Computed values

Within PBE+D3(BJ), ReSSe (P63mc) (remark: without LO-TO splitting) is found to have an ω_max(Γ) of 359 cm^-1. Experimentally, Cs2LiLaBr6 (Fm-3m) has a = 11.279 Å (elpasolite (cubic K2NaAlF6 type), powder X-ray diffraction). Experimentally, Cs2LiLaBr6 (elpasolite, Fm-3m) has a density of 4.2 g/cm³ (single crystal, Ce-doped). elpasolite Cs2LiLaBr6 (Fm-3m) was studied in PBE, where its calculated density equals 3.956 g/cm3, its average nearest-neighbor distance ⟨dNN⟩ equals 3.053 Å, its a-axis lattice constant equals 11.44 Å and its mean bond length between the Br site and its 2 nearest neighbours equals 2.859 Å. ordered Si0.5Ge0.5 (P3m1, trigonal) was studied in PBEsol, where its atomic volume equals 21.2 Å3/atom. Within TPSS, IrMn (P4/mmm, tetragonal) (remark: doubtful: the run may have ended in a false, metastable or unconverged electronic or spin state) is found to have a density of electronic states g(E) within roughly 0.4 eV on either side of the Fermi level of 0.980 states/eV per atom and a highest spin magnetic moment among all atomic sites of 2.573 μ_B. Within MACE-MPA-0 (machine-learned potential), MnZnTe2 (P-3m1) is found to have a B0 of 48 GPa. Within r²SCAN, a 2D sheet of VCl3 (remark: not the ground state) is found to have an average nearest-neighbor distance ⟨dNN⟩ of 2.380 Å, a vertical distance between the top and bottom atoms of 2.727 Å, an a-axis lattice constant of 6.052 Å and a mean bond length between the V site and its 6 nearest neighbours of 2.380 Å. Within RPBE, ordered Sn0.5Ge0.25Si0.25 (P3m1, trigonal) (at 1.5 GPa) (remark: without LO-TO splitting) is found to have an ω_max(Γ) of 330 cm^-1. Within r2SCAN+rVV10, MoSSe (P3m1, trigonal) is found to have a calculated minimum direct band gap of 0.693 eV. Within PBE, CsPbSnBr5 (Fmmm, orthorhombic) is found to have a hole eff. mass (directional harmonic avg.) of 1.831 m_0. Within SevenNet-l3i5 (machine-learned potential), anti-Ruddlesden–Popper Ba4As2O (I4/mmm, tetragonal) (under biaxial strain of +0.8% in the (100) plane) is found to have a strain energy of 0.868 meV atom⁻¹ and an average in-plane normal stress (+ tensile, − compressive) of 0.505 GPa. As measured, FeSi2 (P4/mmm) has a volume of 12.47 Å³/atom (diffraction). linzhiite (FeSi2) was studied in PET-OMat-S (machine-learned potential), where its atomic volume equals 12.5 Å3/atom. Within PBE+D4, NaBiOTe (P4/nmm, tetragonal) is found to have an atomic volume of 22.8 Å3/atom. RhNiAl2 (P4/mmm, tetragonal) was studied in MACE-MPA-0 (machine-learned potential), where its GH equals 86.67 GPa, its modulus of elasticity (Hill average) equals 224.4 GPa, its elastic modulus C11 equals 263.8 GPa, its elastic modulus C12 equals 142.8 GPa, its elastic modulus C13 equals 140.1 GPa and its elastic modulus C33 equals 265.1 GPa. In experiments on Fe3Sn (D0_19, P63/mmc), the ordered moment is 2.27 μB (for Fe, 77 K). Within PBE, Fe3Sn (Fm-3m) is found to have a density of electronic states g(E) within roughly 0.2 eV on either side of the Fermi level of 0.888 states/eV per atom, an average Fermi velocity of 3.307 10⁵ m/s, a spin polarization near the Fermi level of -43.94 % and a highest spin magnetic moment among all atomic sites of 2.592 μ_B. Within WC, FeNbO4 (Cmmm, orthorhombic) (ferromagnetic order) is found to have a magnetization M of 0.79 Bohr magnetons per atom. HfGeSi2O8 (P3m1) was studied in r²SCAN, where its calculated density equals 2.937 g/cm3, its average nearest-neighbor distance ⟨dNN⟩ equals 1.670 Å, its a-axis lattice constant equals 5.468 Å, its cell length c equals 9.506 Å and its mean bond length between the Hf site and its 4 nearest neighbours equals 1.895 Å. Within r²SCAN, HfZrGe2O8 (I-4m2) is found to have a hole eff. mass (directional harmonic avg.) of 2.371 m_0. Within GFN1-xTB (tight binding), AlB7N8 (Imm2, orthorhombic) (remark: doubtful: it relaxed to a cell whose proportions differ from the given one's by over 8%) is found to have an atomic volume of 10.6 Å3/atom. Within r²SCAN, Nb2S5 (C2/m) is found to have a density of states at the Fermi level of 0.010 states/eV per atom. CoAg (Pm-3m, cubic) was studied in r²SCAN, where its atomic volume equals 14.5 Å3/atom. ordered Hf0.25Ti0.75O2 (Cmmm, orthorhombic) (uniaxial strain ∥ [010]: +1.5%) was studied in HSEsol, where its calculated energy gap equals 3.41 eV. When Al (Fm-3m) is measured, the volume is 16.60 Å³/atom (diffraction). Within PBEsol, Al (remark: doubtful) is found to have an atomic volume of 16.2 Å3/atom. YScAl2N4 (Pmm2) was studied in LDA, where its hole eff. mass (directional harmonic avg.) equals 0.423 m_0. BaSnZrTiO6 (F-43m, cubic) was studied in rSCAN, where its calculated minimum direct band gap equals 2.810 eV.